compound  space group  system  functional  remark  result  experiment
BaZnBiSb  I4/mmm, no. 139  -  HSE06  doubtful: it includes the strain energy of another functional's geometry  E_f -0.69 eV atom⁻¹  -
Mg3Ru  I4/mmm  (100) surface, 6.1 Å film  PET-OMat-S (machine-learned potential)  doubtful: the cell's symmetry or starting geometry may have kept it from a lower structure  γ_surf 0.95 J m⁻²  -
ordered Mg0.4Zn0.6S0.6Te0.4  R3m, no. 160  -  r2SCAN+SOC  -  calculated Eg^dir 0.831 eV  -
In2AlPAs2  P-3m1, no. 164  P_i (q = 0) defect, 24-atom supercell, elemental reference states  HSE06  doubtful: it includes the strain energy of another functional's geometry  energy of formation 0.12 eV  -
wurtzite ZnTe  P63mc, no. 186  Fe_Zn defect, 1/18 substitution  r²SCAN  -  cell spin magnetic moment 4 μB; highest spin moment of any atom 3.427 μB  -
(110)-oriented MnRhTe surface  F-43m, no. 216  4.3-Å-thick slab  HSEsol  -  calculated bandgap energy 0.00 eV  -
(100)-oriented Sb5Se5S2 surface  C2/m, no. 12  6.6-Å-thick slab  GGA-PBEsol  doubtful  electronic DOS in a window of about ±0.2 eV centered on the Fermi energy 0.257 states/eV per atom  -
(001)-oriented Ti5Ru6As surface  Immm, no. 71  6.4-Å-thick slab  r2SCAN+D3(BJ)  -  WF 4.68 eV  -
Rb3HCl2  P-3m1  (10-10) surface, 11.7 Å film  HSE06  -  slab thickness between the outermost nuclei 10.86 Å; minimum distance between any two atoms 2.789 Å  -
breyite (CaSiO3)  -  Sc_Ca defect (site 1 of 3), 1/6 substitution  HSE06  -  energy of substitution 1.52 eV  -
In5AlAs6  C2, no. 5  Sn_Al defect, 1/4 substitution  HSE06  -  calculated largest gap near EF 0.496 eV; calculated HOMO-LUMO gap 0.000 eV  -
LaPd2Sb2  P4/nmm  -  r²SCAN  -  lattice parameter along the a axis 4.696 Å; cell length c 10.42 Å; density 8.606 g/cm3; average distance from each atom to its closest neighbor 2.804 Å; minimum distance between any two atoms 2.605 Å  a = 4.568, c = 10.266 Å (polycrystal)
(010)-oriented CaGa4 surface  C2/m, no. 12  6.1-Å-thick slab  GGA-PBEsol  -  WF 3.68 eV  -
(110)-oriented Zr2MoAu surface  P4/mmm, no. 123  7.2-Å-thick slab  r²SCAN  -  WF 4.14 eV  -
ordered SrCu2As0.5Sb1.5  P-4m2, no. 115  Sb_Cu (q = 0) defect (site 2 of 3), 30-atom supercell, elemental reference states  r²SCAN  -  energy of formation 1.94 eV  -
Cd2HgS3  Cmc21  -  HSE06  -  calculated bandgap energy 1.61 eV  -
Mg2Y3Sc  -  slab cut parallel to the (101) plane, ~14 Å slab cut parallel to {301} of the tetragonal parent structure, with Ca occupying the outermost Mg sites  r²SCAN  -  electronic DOS in a window of about ±0.2 eV centered on the Fermi energy 1.521 states/eV per atom  -
(100)-oriented BaCu2Si surface  Pmmn, no. 59  6.2-Å-thick slab  GAM  doubtful: it includes the strain energy of another functional's geometry  γ_surf 0.78 J m⁻²  -
LaPdIn4  P21/m, no. 11  Cd_In defect (6-fold site), 1/16 substitution  rev-vdW-DF2  doubtful: it includes the strain energy of another functional's geometry  energy of substitution 0.00 eV  -
Nb2S  C2/m, no. 12  N_S defect (site 1 of 2), 1/12 substitution  GGA-PBEsol  -  electronic DOS in a window of about ±0.4 eV centered on the Fermi energy 0.594 states/eV per atom  -
Ti3MoNi2  P4/mmm, no. 123  Vac_Ti (q = 0) defect (next to 4 Mo, 4 Ni and 6 Ti), supercell of 24 atoms  GGA-PBEsol  -  electronic DOS in a window of about ±0.4 eV centered on the Fermi energy 1.082 states/eV per atom  -
ZrCoC  P-62m  neutral C vacancy (9-fold site), 27-atom cell  r²SCAN  -  average outward breathing displacement of the defect's nearest neighbours 0.040 Å; maximum host-atom displacement Δr_max 0.330 Å  -
Sc4Mn4Si3Ge  Pm  -  HSE06  -  electronic DOS in a window of about ±0.4 eV centered on the Fermi energy 0.382 states/eV per atom; spin polarisation in the vicinity of the Fermi level -59.10 %; highest spin moment of any atom 4.163 μB; ΔE_mix vs. Pnma ScMnSi and Pnma ScMnGe -0.579 meV atom⁻¹  -
YSi2  -  slab cut parallel to the (10-11) plane, ca. 8 Å thick, outermost silicon exchanged for tin  HISS  -  electronic DOS in a window of about ±0.2 eV centered on the Fermi energy 0.373 states/eV per atom  -